Computed values

Sn4GeSiO8 [P3m1] was studied in DFT-PBEsol, where its computed E_gap equals 1.3 eV. Within DFT-PBE, SnTiBa2O6 [#123] (under biaxial strain of -2% in the (110) plane) is found to have a computed E_gap of 1.8 eV. Within DFT-HSE06, AlScCu2O4 [#164] is found to have a computed E_gap of 3.3 eV. MgCd3Te4 [P3m1] (+3% uniaxial strain along [11-20]) was studied in HSE06@PBE, where its computed E_gap equals 1.5 eV. ZnNaP [#129] (-1.5% uniaxial deformation along [001]) was studied in DFT-r2SCAN, where its computed E_gap equals 1.2 eV. ReZrS2Te2 [#187] (pressure: 1 GPa) was studied in LDA (VWN), where its computed E_gap equals 0.0 eV. Within mBJ, α-quartz SiO2 [P3121] (+0.75% biaxial strain in the (0001) plane) is found to have a computed E_gap of 8.4 eV. Measurements on unstrained SiO2 (quartz, P3121) find a band gap of 9.0 eV (approximate). TaHfGe2 [#123] was studied in rev-vdW-DF2, where its computed E_gap equals 0.0 eV. hexagonal diamond Si (under biaxial strain of +4.5% in the (0001) plane) was studied in GW (G0W0 from LDA), where its computed E_gap equals 0.7 eV. In experiments on unstrained Si (4H, P63/mmc), the optical gap is 1.2 eV (single crystal). Fe4CoMn2Ni [R3m] (on the lattice of Fe4CoPt2Ni) was studied in DFT (LDA), where its computed E_gap equals 0.0 eV. Within DFT-r2SCAN, CuHf [#221] is found to have a computed E_gap of 0.0 eV. GeSi3O8 [#65] (under biaxial strain of +0.8% in the (001) plane) was studied in HSE06@PBE, where its computed E_gap equals 5.8 eV. Within HSE03, Cd4MgO5 [#8] (+1% uniaxial deformation along [010]) is found to have a computed E_gap of 1.3 eV. wurtzite InAs [#186] was studied in B3PW91 (remark: doubtful: the run may have ended in a false, metastable or unconverged electronic or spin state), where its computed E_gap equals 0.4 eV. Experimentally, InAs (wurtzite, P63mc) has a band gap of 0.48 eV (nanostructure, 10 K, polarized photocurrent spectroscopy). Within HSE06@PBE, a sheet of BiSb3Te6 (remark: doubtful: the k-points may have missed a band edge, or a crossing of bands) is found to have a computed E_gap of 1.1 eV. Within HSE06@PBE, cubic BaSnO3 [Pm-3m] is found to have a computed E_gap of 2.0 eV. Experiment gives it a band gap of 3.17 eV (cubic perovskite, single crystal, 5 K, optical absorption). Within PBE0@PBE, SnHfTe4 [#82] is found to have a computed E_gap of 1.6 eV. YTlTe2 [#140] was studied in DFT (LDA) (remark: doubtful: the gap is so narrow that the bands may be crossed or inverted), where its computed E_gap equals 0.1 eV. SnPbSSe [#6] was studied in B3PW91, where its computed E_gap equals 1.6 eV. Within B3LYP, calcite-type CoCO3 (cell parameters taken from MnCO3) is found to have a computed E_gap of 4.5 eV. Within DFT-HSE06, AlCuTi [#156] is found to have a computed E_gap of 0.0 eV. Within WC, In2Ni3PBr [#160] is found to have a computed E_gap of 0.0 eV. Within DFT-PBE, BiNaS2 [#166] (under biaxial strain of -0.8% in the (0001) plane) is found to have a computed E_gap of 1.5 eV. In experiments on BiNaS2 (alloy, Fm-3m), the band gap is 1.4 eV (nanostructure, optical absorption). thorianite (ThO2) (under biaxial strain of -1% in the (001) plane) was studied in r²SCANh+SOC, where its computed E_gap equals 5.8 eV. When unstrained ThO2 (Fm-3m) is measured, the band gap is 5.5 eV (approximate). Ga8Se5S3 [Cm] was studied in HSE06@PBE, where its computed E_gap equals 2.0 eV. Ge6SSe2Te3 [#12] (pressure: 6 GPa) was studied in DFT-PBEsol, where its computed E_gap equals 0.0 eV. SnGeO4 [#65] (-3% uniaxial deformation along [001]) was studied in HSEsol, where its computed E_gap equals 3.0 eV. ScYSi2O7 [#5] was studied in GW (G0W0 from PBE), where its computed E_gap equals 7.6 eV. Within r²SCAN+D4, CuHFCl [#160] (biaxially strained by +2% in the (0001) plane, cell otherwise fixed) is found to have a computed E_gap of 1.4 eV. In2Ag9Au [#65] (+1.6% [100] uniaxial strain, lateral dimensions fixed) was studied in DFT-PBE, where its computed E_gap equals 0.0 eV. Al2GaIn2N5 [#160] was studied in DFT (LDA), where its computed E_gap equals 0.9 eV. WSnO5 [#107] was studied in HSE06@PBE, where its computed E_gap equals 4.0 eV.